Computed values

1. ZrVSe2Te2 in P2/m, #10, in the unit cell of ZrHfSe2Te2: revTPSS density of states N(E) averaged over approximately E_F ± 0.2 eV 0.483 states/eV per atom, spin polarization near the Fermi level 66.34 %, highest spin magnetic moment among all atomic sites 1.509 μ_B
2. Ti4Zr in I4/m: DFT (PBEsol) resistivity–mean free path product in the basal plane 11.05 10⁻¹⁶ Ω m², ρλ product along [001] 11.20 10⁻¹⁶ Ω m², Hill-averaged Poisson ratio 0.350, polycrystalline longitudinal sound velocity 5.457 km/s, v_t (polycrystal) 2.624 km/s, θ_D^el 336.6 K
3. LiInTe2 (lithium indium telluride) in P-3m1, #164, uniaxial strain ε = -0.75% along [11-20]: MS1 volume per atom 26.9 Å³/atom
4. TaNbPt in Fmmm, #69: r2SCAN+rVV10 formation enthalpy -0.46 eV/atom
5. Cs2SrPb2Se4 in C2/m, #12: DFT (PBEsol) (remark: doubtful) average high-frequency dielectric constant 6.274, directionally averaged long-wavelength refractive index 2.505
6. wurtzite-derived Zn2PN3, uniaxial strain ε = -2% along [100]: HSE06 hybrid DFT calculated bandgap 4.17 eV [experiment: unstrained Zn2PN3 (Cmc21): band gap = 3.8 eV (powder, 295 K, diffuse reflectance)]
7. β-aluminium titanate in Cmcm, #63, under uniaxial strain of +2.4% in the [010] direction, other dimensions fixed: B1WC calculated bandgap 4.53 eV
8. PdNi2Zn in P4/mmm, #123: rMS-RPBEl magnetic moment per atom 0.34 μ_B/atom
9. InSnCu4 in F-43m, #216: HISS calculated bandgap 0.00 eV
10. SrKTlO2 in C2/m: vdW-DF-C09 formation enthalpy -1.98 eV/atom
11. AlB4N3P2 in R3m, -1% biaxial strain in the (0001) plane: DFT-LDA calculated E_g (direct) 1.337 eV
12. Sc3Al2N5 in R-3m, #166: HSE06 hybrid DFT calculated bandgap 1.57 eV
13. Hg2SnPbS2 in Pm, #6: DFT (PBEsol) mass per unit volume 8.481 g/cm3, mean nearest-neighbour distance 2.767 angstrom, mean Sn–neighbor distance (6 nearest neighbors) 2.884 angstrom, mean Pb–neighbor distance (6 nearest neighbors) 3.007 angstrom
14. Ca4As2BrI in R-3m, +1.5% shear strain between [11-20] and [1-100]: r2SCAN0 calculated bandgap 3.08 eV
15. ZrNi6Si4 in P-6m2: PET-OMat-S (machine-learned potential) bulk modulus K 183 GPa
16. Si3Ge in Fm-3m: vdW-DF-cx (remark: doubtful: the k-mesh, or the interpolation on it, may be too coarse) density of states N(E) averaged over approximately E_F ± 0.2 eV 0.447 states/eV per atom, Fermi velocity averaged over the Fermi surface 14.29 10⁵ m/s
17. GaPbIO6 in P312, +0.5% biaxial strain in the (0001) plane: DFT (PBEsol) frequency of the lowest Γ-point optical mode (negative values denote imaginary frequencies) 79.70 cm^-1, average high-frequency dielectric constant 4.724, directionally averaged long-wavelength refractive index 2.174
18. RbKAgAs in P2_1/m, #11: HSE06 hybrid DFT calculated bandgap 1.68 eV
19. Ag3TeO4F in P-43m, #215: rSCAN formation enthalpy -0.71 eV/atom
20. GdIr2Si2 in I4/mmm, -2% biaxial strain in the (001) plane: HSEsol density of states N(E) averaged over approximately E_F ± 0.4 eV 0.247 states/eV per atom, highest spin magnetic moment among all atomic sites 7.148 μ_B, E_strain 18.61 meV atom⁻¹, mean in-plane stress σ_∥ (positive = tensile) -9.464 GPa
21. BaNi2P2 in I4/mmm, #139, biaxial ε_∥ = +1.2%, (001) plane: r2SCAN meta-GGA volume per atom 18.6 Å³/atom
22. YSi2 in P6/mmm, +3.6% shear strain between [0001] and [1-100]: SevenNet-0 (machine-learned potential) E_strain 1.672 meV atom⁻¹, shear stress component 0.782 GPa
23. LaScCo4Ni2C2 in I4/mmm, #139: PET-OMat-S (machine-learned potential) (remark: doubtful: the cell and its end members may not have kept one structure) energy relative to the composition-weighted average of ScCo2NiC and LaCo2NiC in their P4/mmm forms 15.60 meV atom⁻¹
24. NbWRu6Si4 in I4/mmm, #139: HSE06 hybrid DFT (remark: without LO-TO splitting) highest phonon wavenumber at q = 0 (without LO–TO splitting) 436 cm^-1